Calculated properties

crystal	space group	case	theory	remark	result	experiment
Ba2Ag5LaSe5S	Cm	-	BEEF-vdW	-	average electron effective mass 0.25 mₑ	-
Cu2ThBr6	P-31m	-	HSE06+D3(BJ)	-	average electron effective mass 0.45 mₑ	-
Nb4SiC2Sb	P-6m2	-	PBEsol	-	elastic constant C33 298.2 GPa; elastic constant C44 140.7 GPa; Hill-averaged Poisson ratio 0.301; polycrystalline longitudinal sound velocity 6.494 km s⁻¹; transverse elastic wave velocity in the polycrystal 3.463 km s⁻¹; elastic Debye temperature θD 471.5 K	-
Cd3SSe2	Cm	-	HSE06	-	calculated bandgap energy 1.6 eV	-
Cd2Al2Se5	P-3m1	-	SevenNet-l3i5+D3(BJ) (machine-learned potential)	-	elastic constant C44 14.34 GPa; Hill-averaged Poisson ratio 0.311	-
Ga2GeSe	I-42d	8 GPa	MACE-MPA-0+D3(BJ) (machine-learned potential)	-	V/N 21 Å³ per atom	-
In3Al3PAs5	P3m1	-	WC	-	hole effective mass mh* harmonically averaged over directions 0.155 mₑ	-
HfTaNbAl9	Fmm2	-	PBEsol	-	compression modulus 128 GPa	-
tetragonal strontium hafnate	-	(001) plane strained biaxially by +3%, remaining dimensions unchanged	GLLB-SC	-	calculated minimum direct band gap 6.979 eV	SrHfO3 (Pnma): band gap 6.1 eV (film, spectroscopic ellipsometry)
Hf2WPt	Fm-3m	-	MACE-MPA-0 (machine-learned potential)	-	formation energy -0.5 eV/atom	-
Ca3InO	Pm-3m	at 2 GPa	LAK	-	near-Fermi-level density of states (DOS, window half-width ≈ 0.2 eV) 0.613 states/eV per atom	-
Hf2Au3Zn	P4mm	-	AM05	doubtful: it includes the strain energy of another functional's geometry	formation energy -0.4 eV/atom	-
CaLaPt4	C2/m	-	SevenNet-0 (machine-learned potential)	doubtful: it relaxed to a cell whose proportions differ from the given one's by over 8%	V/N 23 Å³ per atom	-
Na2SbO3F	I4mm	-	PBEsol	-	formation energy -1.8 eV/atom	-
BaTaNO2	P4mm	-	r2SCAN	-	V/N 14 Å³ per atom	-
TiVTaS6	P3m1	at the lattice parameters of TiSnTaS6	HSE06+D3(BJ)	-	near-Fermi-level density of states (DOS, window half-width ≈ 0.2 eV) 0.273 states/eV per atom; DOS spin polarization near EF 31.05 %; highest spin moment of any atom 1.170 μ_B	-
tantalum diselenide	R-3m	+2% equibiaxial strain in (0001)	HSE06+D3(BJ)	-	lowest Γ-point phonon frequency excluding acoustic modes (imaginary reported as negative) 155.8 cm^-1	-
MoZr2N	Immm	-	HSE06	without LO-TO splitting	highest-frequency Γ mode without LO–TO splitting 734 cm^-1	-
diindium pentatelluride	I4/m	-	TASK	-	hole effective mass mh* harmonically averaged over directions 0.568 mₑ	-
Mn3Co4Sn	I4/mmm	-	PBEsol	-	V/N 12 Å³ per atom	-
BaPdNiGa	R3m	-	r2SCAN	-	phonon contribution to the basal-plane electrical resistivity at 300 K 20.47 μΩ-cm; c-axis resistivity due to electron-phonon scattering at 300 K 136.3 μΩ-cm; λe-ph 0.521; electron mean free path λ (300 K) 5.739 nm	-
RuAlCl6	R-3m	-1% uniaxial strain along [0001]	r2SCAN	not the ground state	highest spin moment of any atom 0.752 μ_B	-
In3Al4As7	R3m	-	PET-OMAD-S (machine-learned potential)	without LO-TO splitting	highest-frequency Γ mode without LO–TO splitting 362 cm^-1	-
calcium zinc oxysulfide	P3m1	-	HSE06	-	V/N 17 Å³ per atom	-